First-principles data

Q: What does DFT (r2SCAN) give for Y2Pd4GaAl3 [P-4m2]?
A: The calculated band gap is 0.00 eV.

Q: What does DFT (r2SCAN) give for LaZn2Al3 [C2/m]?
A: The mean Bader basin volume (La) is 23.8 Å³, the mean Bader basin volume (Zn) is 22.8 Å³ and the mean Bader basin volume (Al) is 15.7 Å³.

Task: estimate the r2SCAN+U+rVV10 result for NaAgFeCl5 [C2/c].
Answer: formation energy -1.13 eV/atom

Task: estimate the DFT (r2SCAN) result for YRuPdGe2 [I-4m2].
Answer: plasma frequency 3.90 eV, rms Fermi velocity 4.54 ×10⁵ m/s, resistivity times mean free path 16.9 ×10⁻¹⁶ Ω m², lowest plasma frequency 3.32 eV, highest plasma frequency 4.85 eV and resistivity times mean free path along best axis 12.1 ×10⁻¹⁶ Ω m²

Task: estimate the r2SCAN+rVV10 result for Cu2AuGeTe4 [I-42m].
Answer: bulk modulus 62 GPa

Q: What does r2SCAN shifted to the HSE06 gap give for Zr2Pt2AlSb [I-42d]?
A: The refractive index at 589 nm (across c) is 5.20 and the refractive index at 589 nm (along c) is 5.27.

Task: estimate the DFT (r2SCAN) result for MgCo [P4/nmm].
Answer: volume 15.4 Å³/atom
In the lab, MgCo (Fd-3m) shows a volume of 15.57 Å³/atom (diffraction).

Q: What does r2SCAN+rVV10 give for RbLiTcBr6 [P-31c]?
A: The mean Bader charge (Rb) is 0.87 e, the mean Bader charge (Li) is 0.91 e, the mean Bader charge (Tc) is 1.45 e and the mean Bader charge (Br) is -0.54 e.